{"formula": "SnPbGe3Si3", "sg": "Pm, No. 6", "xc": "PBEsol0", "volume [Å³ per atom]": 24}
{"formula": "Ba3SrGe2S8", "sg": "Pm", "xc": "GGA-PBEsol", "volume [Å³ per atom]": 26}
{"formula": "Hf2CrIn", "sg": "P4/mmm", "case": "+0.8% uniaxial strain along [100]", "xc": "r2SCAN+rVV10", "volume [Å³ per atom]": 19}
{"formula": "SrAg3Ga2", "sg": "P6/mmm, No. 191", "xc": "GGA-PBEsol", "volume [Å³ per atom]": 20}
{"formula": "Heusler TiNi2Ga", "xc": "WC", "volume [Å³ per atom]": 12, "experiment": "volume 12.71 Å³/atom (diffraction)"}
{"formula": "In2Se5", "sg": "I4/m, No. 87", "xc": "r²SCAN", "volume [Å³ per atom]": 28}
{"formula": "Bi4O7", "sg": "P-1, No. 2", "case": "+1.5% (100) biaxial strain", "xc": "r²SCAN", "volume [Å³ per atom]": 16, "experiment": "unstrained Bi4O7 (P-1): volume 15.47 Å³/atom (diffraction)"}
{"formula": "Li2TlI3", "sg": "P-4m2, No. 115", "case": "under an applied pressure of 2 GPa", "xc": "DFT-LDA", "volume [Å³ per atom]": 29}
{"formula": "Sb2Ti4O11", "sg": "C2/m", "xc": "r²SCAN", "volume [Å³ per atom]": 12}
{"formula": "Nb6C2ON3", "sg": "Cm, No. 8", "case": "-1.2% (001) biaxial strain", "xc": "GGA-PBEsol", "volume [Å³ per atom]": 11}
{"formula": "HfZrTiN3", "sg": "C2, No. 5", "xc": "PET-OMat-S (machine-learned potential)", "volume [Å³ per atom]": 11}
{"formula": "ST12 Ge", "case": "-1.5% (001) biaxial strain", "xc": "r²SCAN", "volume [Å³ per atom]": 20, "experiment": "unstrained Ge (P43212): volume 20.45 Å³/atom (diffraction)"}